Computed values

Within revTPSS, MoPdSe4 (P21/c) is found to have a DOS near EF (about ±0.4 eV) of 0.588 states/eV per atom. Within DFT-r2SCAN, an As substitutional on Co in Heusler MnCo2Ge (with 6.25% arsenic) is found to have a DOS near EF (about ±0.4 eV) of 0.372 states/eV per atom, a DOS spin polarization near EF of 35.16 %, a total magnetic moment per cell of 42.14 μB and a maximum atom-resolved spin moment of 3.362 μB. Within DFT-r2SCAN, a Te substitutional on P (6-fold site) in hexagonal Mo2 P3 (P-6m2) (on 1 of 21 sublattice sites) is found to have a DOS near EF (about ±0.4 eV) of 0.273 states/eV per atom. In experiments on B4 Gd1 (P4/mbm), the ordered moment is 7.14 μB (for Gd, give or take 0.17, at 2.2 K, by spherical neutron polarimetry, on a single crystal). Within DFT-PBEsol, tetragonal B4 Gd1 (P4/mbm) is found to have a DOS near EF (about ±0.4 eV) of 0.174 states/eV per atom, a DOS spin polarization near EF of -31.58 % and a maximum atom-resolved spin moment of 6.888 μB.